DFT (PBEsol) gives Os3IrAl5Si (osmium iridium aluminum silicide) (P4mm) a G-modulus of 115 GPa and an elastic modulus (E) of 294 GPa.
DFT (r2SCAN) predicts that Au6AlSe2 (P21/m) has a total magnetic moment per atom of 0.0 Bohr magnetons per atom.
DFT (r2SCAN) predicts that the neutral N vacancy in MnScHf2N4 (manganese scandium hafnium nitride) (P4/mmm) has a ΔM_tot per vacancy of -0.51 Bohr magnetons.
r2SCAN+U predicts that the (010) surface of Mg15TiV4O20 (P21/m) (on: cation) has an energy of adsorption of CO at a metal or metalloid ion site of -1.38 eV, an energy of adsorption of H2O at a metal or metalloid ion site of -1.02 eV and a CO adsorption energy minus H2O adsorption energy on a metal/metalloid cation of -0.36 eV.
the study of doping limits (r2SCAN, against HSE06's band edges) predicts that FeNbSb half-Heusler has a p-type Fermi-level pinning energy above the valence-band maximum of -0.14 eV and an E_CBM − E_pin for n-type doping of -0.09 eV.
r2SCAN+rVV10 predicts that Sr3Pb3Bi6Te16 (R-3m) has a mean atomic volume of 35 Å^3/atom.
r2SCAN+rVV10 gives trigonal Se (P3121) a calculated smallest valence-to-conduction band separation at the same k-point of 1.22 eV. Experiment gives it a smallest direct gap of 1.95 eV (at an unstated temperature).
hybrid DFT (HSE06) gives AsGeInSi (Cc) a calculated smallest valence-to-conduction band separation at the same k-point of 1.09 eV.